Computed values

compound	space group	case	method	remark	result	experimental value
Ga3NAsSb(010) surface	Imm2, #44	film thickness 9.8 Å	r2SCAN meta-GGA	-	work function 3.9 eV	-
Ba5As2P	Ama2, #40	-	PET-MAD-S 1.6 (machine-learned potential)	-	volume 37 Å³/atom	-
YRhPdIn	F-43m	-	HSE06 hybrid DFT	doubtful: it includes the strain energy of another functional's geometry	formation energy -0.9 eV/atom	-
Ru3Pd3Al4Ga2	C2/m	-	r2SCAN meta-GGA	-	density of states within about 0.4 eV of the Fermi level 0.217 states/eV per atom; energy of mixing from RuPdGa2 and RuPdAl2 in the P4/mmm structure -0.368 meV/atom	-
Bi2Se3 (bismuth(III) selenide)	Cm, #8	-	GFN1-xTB (tight binding)	-	volume 26 Å³/atom	Bi2Se3 (R-3m): volume = 28.38 Å³/atom (diffraction)
SnGe2	I41/amd	(001) surface, 18.0 Å film, hydrogen-capped	DFT-LDA	-	surface energy relative to the bulk and H2 molecules 0.204 J/m²	-
CaPtSi	P213	(001) surface, 9.5 Å film	r2SCAN meta-GGA	-	density of states within about 0.2 eV of the Fermi level 0.548 states/eV per atom	-
stannite-type copper cadmium tin selenide	-	W(Cu), on 1 of 8 sublattice sites	PET-OMat-S+D3(BJ) (machine-learned potential)	-	substitution energy 3.0 eV	-
lutetium scandium tantalum oxide (LuScTa2O8)	C2, #5	neutral V(Ta) (site 1 of 2), supercell size: 24 atoms, reference: pure elements	MACE-MPA-0 (machine-learned potential)	-	formation energy 13.8 eV	-
Rh2O3(II)-type aluminum oxide	-	Br(O) (site 1 of 2), on 1 of 24 sublattice sites	DSH	doubtful: a hybrid seldom loses a moment, so this one has probably kept a false state from its start	calculated widest gap near the Fermi level 5.101 eV; calculated gap between filled and empty levels 0.000 eV; net spin moment of the cell 0.000 μB; largest spin moment on one atom 0.000 μB	undoped Al2O3 (hR10, R-3c): band gap = 8.7 eV (ceramic, >99% purity)
Ag4Cu3Al intermetallic	R3m, #160	(11-20) slab, film thickness 4.2 Å	GGA-PBEsol	-	surface energy 1.3 J/m2	-
InGaBAs3	Imm2, #44	C(As) (next to 2 B), on 1 of 15 sublattice sites	r2SCAN+D3(BJ)	-	substitution energy 2.0 eV	-
Nb7Pt intermetallic	R-3m, #166	neutral V(Nb) (site 2 of 3), supercell size: 32 atoms	N12	-	density of states within about 0.4 eV of the Fermi level 0.936 states/eV per atom	-
Zr3NbC2N2(11-20) surface	R-3m, #166	film thickness 6.4 Å	vdW-DF	-	density of states within about 0.2 eV of the Fermi level 0.481 states/eV per atom	-
TaV2Rh3Ni6 intermetallic	C2/m, #12	-	r2SCAN meta-GGA	-	density 10.73 g/cm³; mean distance to the nearest neighbour 2.524 Å; lattice constant a 9.040 Å; lattice constant b 5.113 Å; lattice constant c 6.321 Å; β of the conventional cell 91.69 °	-
V2Pt3 intermetallic	I4/mmm, #139	neutral C(i), supercell size: 25 atoms	HSE12s	-	density of states within about 0.4 eV of the Fermi level 0.520 states/eV per atom	-
IrO2	P42/mnm	-	BEEF-vdW	-	density of states within about 0.4 eV of the Fermi level 0.518 states/eV per atom	-
nickel indium phosphide (Ni8In2P)	P4/mmm, #123	Sb(P), on 1 of 4 sublattice sites	r2SCAN meta-GGA	-	density of states within about 0.4 eV of the Fermi level 0.819 states/eV per atom	-
B3InSb3As	Pmm2, #25	-	GGA-PBEsol	-	density of states within about 0.4 eV of the Fermi level 0.241 states/eV per atom	-
Zr2AuZn	P4/mmm	(110) surface, 8.7 Å film	r2SCAN+SOC	-	density of states within about 0.2 eV of the Fermi level 1.073 states/eV per atom	-
RhNi5Cu6	P2/m	(001) surface, 12.3 Å film	PBEsol+DMFT	-	largest lasting moment of a d shell in the paramagnet 0.577 μB; largest instantaneous moment of a d shell 1.141 μB; mass enhancement of the quasiparticles 2.175	-
BeZnSeTe	Pmm2, #25	neutral Be(Te), supercell size: 32 atoms, reference: pure elements	optPBE-vdW	doubtful: it includes the strain energy of another functional's geometry	formation energy 3.6 eV	-
CaNi3Al2 intermetallic	P6/mmm, #191	Zr(Ca), on 1 of 6 sublattice sites	vdW-DF3-opt2	-	density of states within about 0.4 eV of the Fermi level 0.497 states/eV per atom	-
Nb2WS4Se2	Cm	sheet, 1 layer	r2SCAN+D3(BJ)	-	formation energy -1.0 eV/atom	-
strontium bismuth arsenide (SrBiAs)	C2/c, #15	K(Sr), on 1 of 10 sublattice sites	GGA-PBEsol	-	substitution energy 1.6 eV	-
YPd2Sn	P63/mmc	neutral Sn-on-Pd antisite, 32-atom cell, from the pure elements	GGA-PBEsol	doubtful	formation energy 1.1 eV	-
TaNi7 intermetallic	P-6m2, #187	Cu(Ni) (site 1 of 3), on 1 of 21 sublattice sites	DFT-LDA	-	density of states within about 0.4 eV of the Fermi level 1.280 states/eV per atom	-
LaYO3 (lanthanum yttrium oxide)	Pmn2_1, #31	-	MACE-MPA-0 (machine-learned potential)	-	volume 15 Å³/atom	-
rock-salt yttrium nitride	-	Sr(Y), dopant: Sr, 12.5%	r2SCAN meta-GGA	-	lattice constant a 4.940 Å; mean distance from the doped site to its 6 nearest neighbours 2.555 Å; change in volume per atom 2.749 %	-
copper cadmium tin telluride (Cu2CdSnTe4)	I-42m, #121	Se(Te), on 1 of 16 sublattice sites	r2SCAN meta-GGA	-	lattice constant a 6.234 Å; lattice constant c 12.30 Å; mean distance from the doped site to its 4 nearest neighbours 2.560 Å; change in volume per atom -1.226 %	-
Ta2BP	P6_3/mmc, #194	neutral V(Ta), supercell size: 32 atoms	r2SCAN-L	-	density of states within about 0.4 eV of the Fermi level 0.331 states/eV per atom	-
Sn2Pb3STe4	Imm2, #44	-	GGA-PBEsol	-	volume 31 Å³/atom	-